DFT results

Ag5FBr4 (I4/mmm)
functional: PET-MAD-S 1.6 (machine-learned potential)
remark: without LO-TO splitting
maximum zone-center phonon frequency (no LO-TO splitting): 207 1/cm

Sc3In2N5 (R-3m), under biaxial strain of +0.8% in the (0001) plane
functional: PBEsol
ΔE vs. the undeformed cell: 1.934 meV per atom
half-trace of the in-plane stress tensor (compression negative): 3.499 GPa

tetragonal perovskite PbTiO3
functional: PBE
softest optical mode frequency at q = 0 (negative if unstable): 94.93 1/cm
⟨ε∞⟩: 6.149
orientationally averaged refractive index in the long-wavelength limit: 2.480
birefringence (ne − no): -0.067
experiment: electronic permittivity = 7 (300 K), refractive index = 2.75 (tetragonal, at 589 nm)

Au2In3Al (Cmmm)
functional: PET-OMat-S (machine-learned potential)
remark: without LO-TO splitting
maximum zone-center phonon frequency (no LO-TO splitting): 231 1/cm

CuZrWO6 (P42nm), under biaxial strain of -1% in the (110) plane
functional: PBEsol
strain component in the direction normal to (110): 0.685 %

Ga3AlN4 (Amm2)
functional: PBEsol
average volume per atom: 11.1 Å³/atom

HfTe2, 2D form
functional: PET-OMat-S (machine-learned potential)
softest optical mode frequency at q = 0 (negative if unstable): 61.32 1/cm

Mo3Pd (Pm-3m)
functional: SCAN
remark: doubtful
Fermi velocity averaged over the Fermi surface: 6.008 10⁵ m/s

LiErTa (P63/mmc)
functional: PET-OMat-S (machine-learned potential)
elastic stiffness constant C44: 20.39 GPa

CdZnSnO4 (Pmma)
functional: vdW-DF-cx
average volume per atom: 13.2 Å³/atom

RbAu3Se2 (P-3m1), under biaxial strain of +1.2% in the (0001) plane
functional: revPBE
average volume per atom: 33.3 Å³/atom
experiment: unstrained RbAu3Se2 (P-3m1): volume = 28.17 Å³/atom (diffraction)

HfZr3O8 (P-4m2), under biaxial strain of +1.6% in the (110) plane
functional: PBEsol
average volume per atom: 11.3 Å³/atom

Ga2NSb (P3m1)
functional: PBE
ρ_calc: 5.737 g/cm³
nearest-neighbor distance averaged over all atoms: 2.175 Å
length of lattice vector a: 3.712 Å
lattice constant c: 6.674 Å
avg. NN distance at the Sb site (4 neighbors): 2.653 Å

Ba2SrTi3O9 (P4/mmm), -1% uniaxial strain along [001]
functional: MACE-MPA-0 (machine-learned potential)
ΔE vs. the undeformed cell: 0.959 meV per atom
uniaxial stress (+ tensile, − compressive): -2.433 GPa

GaP, under 4 GPa
functional: CHGNet 0.3.0 (machine-learned potential)
average volume per atom: 19.9 Å³/atom
experiment: GaP (F-43m) at ambient pressure: volume = 20.24 Å³/atom (diffraction)

Y2Fe2O3S3 (P-4m2)
functional: PW91
average DOS within approximately ±0.2 eV of the Fermi level: 0.675 states/eV per atom
spin polarisation of the electronic states near the Fermi level: -57.38 %
largest atomic spin magnetic moment: 2.100 μB

SnGe3Te4 (Pm)
functional: PBE
remark: doubtful: it includes the strain energy of another functional's geometry
formation energy per atom: -0.09 eV per atom

W6Ag (Fmmm), +0.8% biaxial strain in the (100) plane
functional: PBE
average DOS within approximately ±0.2 eV of the Fermi level: 0.543 states/eV per atom
half-trace of the in-plane stress tensor (compression negative): 3.129 GPa

WRuIr2O8 (Pmmm), under biaxial strain of -1.5% in the (001) plane
functional: PBE
average volume per atom: 10.8 Å³/atom

W3VS8 (P-6m2), under biaxial strain of -2.25% in the (0001) plane
functional: LDA
magnetic moment: 0.00 μB per atom

NaBi (P4/mmm), under 1.5 GPa
functional: PBEsol
softest optical mode frequency at q = 0 (negative if unstable): 113.1 1/cm

Sc2AlGa2N5 (R3m)
functional: r2SCAN
harmonic mean of the directional hole effective masses: 0.747 m_e

Ba3AsPO8 (R3m)
functional: GLLB-SC
remark: doubtful
harmonic mean of the directional hole effective masses: 2.865 m_e

InGa3N4 (P3m1), -3% strain along [0001], no Poisson relaxation
functional: PBEsol
CBM effective mass: 0.13 m_e

Bi2SSe2, 2D form
functional: HSEsol
theoretical energy band gap: 1.41 eV

NbReS3Se, 2D form
functional: r2SCAN
remark: doubtful
ionization potential (IP): 5.91 eV

PbHgSSe (P63mc)
functional: r2SCAN
theoretical smallest direct gap: 1.073 eV

Zn3P2 (Pn-3m)
functional: r2SCAN
average volume per atom: 18.0 Å³/atom
experiment: Zn3P2 (P42/nmc): volume = 18.59 Å³/atom (diffraction)

CaCr2PAs (P3m1), at 4 GPa
functional: r2SCAN
magnetic moment: 0.05 μB per atom

LaBiFe2O6 (R32), under 2.5 GPa
functional: PBEsol
length of lattice vector a: 5.435 Å
lattice constant c: 12.94 Å
ρ_calc: 8.363 g/cm³
nearest-neighbor distance averaged over all atoms: 2.022 Å
shortest Fe nearest-neighbour distance: 1.922 Å
maximum first-shell bond length around iron: 1.940 Å

ZnI2O6 (P21), under biaxial strain of -0.75% in the (001) plane
functional: PBEsol
average volume per atom: 14.1 Å³/atom

AgFeP (P-62m)
functional: PBE
theoretical energy band gap: 0.00 eV